At the HSE06@PBE level, monoclinic Nb2O5 (space group P2_1/m) shows a calculated smallest direct gap of 4.796 eV. As measured, Nb2O5 (orthorhombic, Pbam) has a band gap of 3.5 eV.
At the PBE level, tetragonal CrFeZnAl (space group P4mm) shows a lattice constant a of 3.074 Å, a lattice constant c of 5.665 Å, a density of 6.213 g/cm³ and a mean distance to the nearest neighbour of 2.568 Å.
According to r2SCAN, simple cubic Sn has a volume of 28.6 Å³ per atom. In experiments on Sn (I41/amd), the volume is 27.05 Å³/atom (diffraction).
According to PBEsol, antifluorite Li2S (space group Fm-3m) (-2% biaxial strain in the (001) plane) has a volume of 14.6 Å³ per atom. In experiments on unstrained Li2S (Fm-3m), the volume is 15.62 Å³/atom (diffraction).
According to PBE, SnSi2O6 (space group C222) (on the lattice of GeSi2O6) has a mean distance to the nearest neighbour of 1.640 Å and a mean distance from the Sn site to its 4 nearest neighbours of 1.931 Å.
At the PBEsol level, rhombohedral Li2GeMoO6 (space group R-3) (sheared by +4.5% between the [11-20] and [1-100] axes) shows an energy relative to the unstrained cell of 7.288 meV/atom and a shear stress of 5.450 GPa.
At the PET-OMAD-S (machine-learned potential) level, marcasite-type RuSb2 shows a volume of 21.0 Å³ per atom. In experiments on it, the volume is 21.05 Å³/atom (diffraction).
At the PBEsol level, monoclinic Sr6Ru2ZnO12 (space group C2/m) (+1.2% (001) biaxial strain) shows an energy relative to the unstrained cell of 2.403 meV/atom and a mean in-plane stress, positive in tension of 2.483 GPa.
According to MACE-MPA-0 (machine-learned potential), hexagonal WN (space group P6_3mc) has a volume of 12.0 Å³ per atom. When WN (P-6m2) is measured, the volume is 10.23 Å³/atom (diffraction).
According to LDA+SOC, tetragonal In3SbP2 (space group I-4m2) (remark: without LO-TO splitting) has a highest zone-center phonon frequency of 304 cm⁻¹. In the lab, In3SbP2 (alloy, F-43m) shows a highest zone-centre phonon of 295 cm⁻¹ (film, room-temperature Raman scattering).
At the LDA level, ThCu2H2 (space group P6/mmm) shows a calculated band gap of 0.00 eV.
According to r²SCAN+rVV10, cubic LaB6 (space group Pm-3m) has a density of states within about 0.2 eV of the Fermi level of 0.123 states/eV per atom.
According to GFN1-xTB (tight binding), trigonal ordered Sn0.25Si0.25Ge0.5 (space group P3m1) (-0.8% (0001) biaxial strain) has a volume of 25.2 Å³ per atom.
At the LDA (VWN) level, a sheet of GeSb2S4 (on the lattice of GeSb2Se4) (remark: doubtful) shows a density of states within about 0.2 eV of the Fermi level of 0.146 states/eV per atom.
According to PBE0@PBE, trigonal Mg5HgS6 (space group P3m1) has a calculated band gap of 3.06 eV.
According to HSE06, half-Heusler TiPtGe (space group F-43m) has a calculated band gap of 1.66 eV.